Calculated properties

zincblende zinc selenide (space group F4̄3m, cubic); PET-MAD-S 1.6 (machine-learned potential); average volume per atom: 22.7 A^3/atom; vs observed: volume 22.55 Å³/atom (diffraction)
MoTa₂N₃ (space group P6̄m2, hexagonal); GGA-PBEsol; bulk modulus B_0: 365 GPa
ordered In₀.₇₅Al₀.₂₅Sb (space group P4̄3m, cubic); DFT-LDA; average volume per atom: 32.1 A^3/atom
BeZnSe2 (space group R3m), +1.5% biaxial strain in the (0001) plane; PET-OMAD-S (machine-learned potential); average volume per atom: 20.0 A^3/atom
ZnO (zinc oxide) (space group F4̄3m, cubic), +3% biaxial strain parallel to (111); PET-OMat-S (machine-learned potential); energy difference ΔE with respect to the unstrained lattice: 15.91 meV atom⁻¹; direction-averaged in-plane stress σ_ip (positive for tension): 6.705 GPa
AlCu₂Ni (space group F4̄3m, cubic); r2SCAN meta-GGA; density of states within about 0.2 eV of the Fermi energy: 0.382 states/eV per atom; ⟨v_F⟩: 8.485 10⁵ m/s; free-carrier plasma energy averaged over all directions: 7.964 eV; mean ρ_0 × λ over crystal directions: 6.715 10⁻¹⁶ Ω m²
CaCAs₂ (space group R3̄m, rhombohedral); r2SCAN meta-GGA; calculated band gap: 0.78 eV
B19 PtMo; MACE-MPA-0 (machine-learned potential); average volume per atom: 15.2 A^3/atom